First-principles data

Q: What does LDA give for P4SeS (P-1) (remark: doubtful: it relaxed to a cell whose proportions differ from the given one's by over 8%)?
A: The mean atomic volume is 20.2 Å³ per atom.

Task: estimate the Stillinger-Weber (force field) result for Hg8SeTe7 (P3m1).
Answer: isotropic shear modulus μ (Hill approximation) 14.83 GPa, Hill-averaged Young's modulus 39.92 GPa, single-crystal elastic constant C11 64.32 GPa, single-crystal elastic constant C12 34.52 GPa, single-crystal elastic constant C13 31.23 GPa and single-crystal elastic constant C33 67.29 GPa

Experimentally, unstrained SiO2 (amorphous, fused quartz glass) has a density of 2.2 g/cm³ (293 K). Experimentally, unstrained SiO2 (β-cristobalite, I-42d) has a = 5.07, c = 7.17 Å.
Q: What does HSE06 give for beta-cristobalite SiO2 (I-42d) (+2% uniaxial strain along [100])?
A: The c-axis lattice parameter is 7.293 angstrom, the density is 2.095 g cm⁻³, the mean nearest-neighbor separation is 1.608 angstrom, the minimum first-shell coordination distance d_min of O is 1.607 angstrom and the maximum distance from O to its first-shell neighbors is 1.610 angstrom.

Task: estimate the rVV10 result for PtN₂O₂ (#166) (remark: doubtful).
Answer: directional harmonic mean hole mass ⟨1/m_h*⟩⁻¹ 3.405 m₀

Task: estimate the PBEsol result for AlNaS₂ (#160).
Answer: low-frequency dielectric constant 11.7

Task: estimate the r2SCAN result for Fe₄Mo (#87) (remark: doubtful).
Answer: density of electronic states g(E) within roughly 0.2 eV on either side of the Fermi level 0.529 states/eV per atom, DOS spin polarization near E_F 7.76 % and largest single-site spin moment (m_max) 2.575 Bohr magnetons

Task: estimate the PBEsol+DMFT result for Pd₂Co₂Sr₃BaN₂ (#69) ((010) in-plane biaxial strain of -0.5%).
Answer: maximum long-time d-shell magnetic moment in the paramagnetic phase 1.542 Bohr magnetons and max. d-shell μ_inst 1.935 Bohr magnetons

Task: estimate the r2SCAN result for Ti6W3Ni2Pd (Immm).
Answer: density 9.907 g cm⁻³, mean nearest-neighbor separation 2.654 angstrom, lattice parameter a 4.379 angstrom, unit-cell edge length b 6.196 angstrom, c-axis lattice parameter 13.13 angstrom and avg. distance from Ni to its 8 NNs 2.667 angstrom

Q: What does vdW-DF3-opt1 give for InCu₂Ta (#225)?
A: The density of electronic states g(E) within roughly 0.2 eV on either side of the Fermi level is 0.499 states/eV per atom and the mean Fermi velocity ⟨v_F⟩ is 3.534 10⁵ m/s.

Task: estimate the vdW-DF2 result for AlRuY (#187) (at the lattice parameters of YRuGa).
Answer: density of electronic states g(E) within roughly 0.2 eV on either side of the Fermi level 0.726 states/eV per atom and mean Fermi velocity ⟨v_F⟩ 4.443 10⁵ m/s

Task: estimate the LDA result for MoWTa₂N₄ (#25) (remark: doubtful: it includes the strain energy of another functional's geometry).
Answer: ΔE_f -1.34 eV/atom

Task: estimate the r2SCAN result for CoMo₃ (#223) (remark: doubtful).
Answer: mean atomic volume 14.5 Å³ per atom

Q: What does HSE06 give for Cd₃GeI₈ (#166) ((0001) in-plane biaxial strain of -0.5%)?
A: The theoretical direct band gap is 3.128 eV.

Task: estimate the HSE06 result for Na2BeGeSe3S (P1) (+0.75% biaxial strain in the (001) plane).
Answer: theoretical direct band gap 3.223 eV

Task: estimate the r2SCAN result for TlPF₆ (#148).
Answer: directional harmonic mean hole mass ⟨1/m_h*⟩⁻¹ 2.881 m₀

Q: What does PBEsol give for HgMg₂S₃ (#9)?
A: The ΔE_f is -1.01 eV/atom.

Task: estimate the LDA result for AlPt₃ (#221) (remark: without LO-TO splitting).
Answer: highest Γ-point phonon frequency 236 cm⁻¹

In the lab, AgAsO3 (Pca21) shows a volume of 13.57 Å³/atom (diffraction).
Q: What does PBEsol give for AgAsO₃ (#12)?
A: The mean atomic volume is 12.2 Å³ per atom.

Task: estimate the PBEsol result for TlLiNa₂I₄ (#65).
Answer: mean electronic dielectric constant ε_∞ 4.435 and orientationally averaged refractive index in the long-wavelength limit 2.106

Q: What does r2SCAN give for YLaK₂O₄ (#10)?
A: The ΔE_f is -2.93 eV/atom.

Q: What does r2SCAN+D3(BJ) give for PtCl₃I (#12)?
A: The bulk modulus K is 28 GPa.

Q: What does PBEsol give for VTaGe₂Si₂ (#12)?
A: The frequency of the lowest Γ-point optical mode (negative values denote imaginary frequencies) is 148.6 cm⁻¹, the electron-phonon coupling parameter is 0.252 and the electron mean free path λ (300 K) is 11.45 nm.

Q: What does PBEsol give for SnHf₄PN₂ (#187)?
A: The mean atomic volume is 15.3 Å³ per atom.

Q: What does PBEsol give for MgCu₂SiS₄ (#121)?
A: The bulk modulus K is 84 GPa.

Q: What does PET-MAD-S 1.6 (machine-learned potential) give for Li₂O (#225)?
A: The directionally averaged lattice thermal conductivity κ_L at 300 K is 27.59 W/(m·K) and the mean phonon thermal conductivity κ_ph at 300 K, excluding phonon-isotope scattering is 29.00 W/(m·K).

Task: estimate the PBEsol result for In₅AlNi₂Co₄ (#139) (remark: without LO-TO splitting).
Answer: highest Γ-point phonon frequency 285 cm⁻¹

Task: estimate the PBEsol+SOC result for Pt₃Se₄Te₂ (#164).
Answer: density of electronic states g(E) within roughly 0.2 eV on either side of the Fermi level 0.323 states/eV per atom

Task: estimate the r2SCAN result for Ca₂PF (#59) ((001) in-plane biaxial strain of +2%).
Answer: strain energy 5.661 meV atom⁻¹ and mean in-plane stress (negative in compression) 2.065 GPa

Q: What does PBEsol+SOC give for TaWMo2S8 (P3m1) (on the lattice of TaWV2S8)?
A: The theoretical VBM–CBM gap is 0.00 eV.

Q: What does r2SCAN give for ZrIrRhNi (Pmmm)?
A: The ΔE_f is -0.65 eV/atom.

Task: estimate the MS-B86bl result for Ga₃Pt₂PdZr₃Li₃ (#44).
Answer: mean atomic volume 15.7 Å³ per atom

Task: estimate the MACE-MPA-0 (machine-learned potential) result for WHfO₄ (#109).
Answer: bulk modulus K 207 GPa